Calculated properties

KSc2F7 (Cmmm) by DFT-r2SCAN => volume per atom 14.0 Å^3/atom
zirconium beryllium boride ZrBeB (P-6m2) by DFT-r2SCAN => volume per atom 11.8 Å^3/atom
cesium potassium lutetium chloride Cs2KLuCl6 (Fm-3m) by r2SCAN+rVV10 => volume per atom 33.0 Å^3/atom
calcium platinum silicide CaPtSi (P213) by DFT-r2SCAN => volume per atom 21.3 Å^3/atom
chromium rhodium nitride Cr3RhN (Pm-3m) by DFT-r2SCAN => volume per atom 12.1 Å^3/atom
lithium cadmium antimonide LiCdSb (F-43m) by HSE06+D3 => volume per atom 23.2 Å^3/atom
Mg3CdS4 (P-43m) by DFT-r2SCAN => volume per atom 23.3 Å^3/atom
sodium lithium cadmium selenide NaLiCdSe2 (P3m1) by DFT-r2SCAN => volume per atom 23.2 Å^3/atom
NaZnP (P63/mmc) by DFT-r2SCAN => volume per atom 19.9 Å^3/atom
Na4BeAs2 (R-3m) by r2SCAN+rVV10 => volume per atom 24.7 Å^3/atom
scandium oxide Sc2O3 (R-3c) by DFT-r2SCAN => volume per atom 11.7 Å^3/atom [measured: Sc2O3 (Ia-3): volume 11.96 Å³/atom (diffraction)]
Hg3BeTe4 (P-43m) by r2SCAN+rVV10 => volume per atom 31.2 Å^3/atom
cubic RbPbBr3 by r2SCAN+rVV10 => volume per atom 40.5 Å^3/atom
MoPt2Si3 (Pmc21) by DFT-r2SCAN => volume per atom 14.7 Å^3/atom [measured: volume 14.57 Å³/atom (293 K, diffraction)]
Cs2SiF6 (Fm-3m) by DFT-r2SCAN => volume per atom 19.5 Å^3/atom [measured: volume 19.52 Å³/atom (diffraction)]
tantalum beryllium boride TaBeB (P-6m2) by DFT-r2SCAN => volume per atom 9.9 Å^3/atom
BaPtAl3 intermetallic (I4mm) by DFT-r2SCAN => volume per atom 22.2 Å^3/atom
calcium nickel hydride CaNiH3 (Pm-3m) by DFT-r2SCAN => volume per atom 8.6 Å^3/atom [measured: volume 8.96 Å³/atom (diffraction)]
rhodium zinc boride Rh2ZnB2 (I4/mmm) by DFT-r2SCAN => volume per atom 10.9 Å^3/atom
potassium beryllium phosphide K4BeP2 (R-3m) by r2SCAN+rVV10 => volume per atom 31.6 Å^3/atom [measured: volume 32.36 Å³/atom (diffraction)]
A15 Mo3Ir by DFT-r2SCAN => volume per atom 15.3 Å^3/atom
ordered Mg0.75Cd0.25 (P63/mmc) by DFT-r2SCAN => volume per atom 21.3 Å^3/atom
strontium bismuth iodide Sr2BiI (R-3m) by r2SCAN+rVV10 => volume per atom 40.3 Å^3/atom
potassium lithium sulfide KLiS (P4/nmm) by DFT-r2SCAN => volume per atom 21.5 Å^3/atom
Tl3GaF6 (Fm-3m) by DFT-r2SCAN => volume per atom 18.1 Å^3/atom
Ba2BiBr (R-3m) by r2SCAN+rVV10 => volume per atom 42.3 Å^3/atom
Ca2BiH2 (I4/mmm) by DFT-r2SCAN => volume per atom 19.6 Å^3/atom
yttrium copper sulfide YCuS2 (R3m) by DFT-r2SCAN => volume per atom 21.0 Å^3/atom [measured: YCuS2 (Pnma): volume 21.06 Å³/atom (diffraction)]
L10 TiGa by DFT-r2SCAN => volume per atom 15.4 Å^3/atom
calcium beryllium silicide CaBeSi (P-6m2) by DFT-r2SCAN => volume per atom 19.1 Å^3/atom
Cs2GeF6 (Fm-3m) by DFT-r2SCAN => volume per atom 20.1 Å^3/atom [measured: volume 20.18 Å³/atom (diffraction)]
antiperovskite Ti3InN by DFT-r2SCAN => volume per atom 14.8 Å^3/atom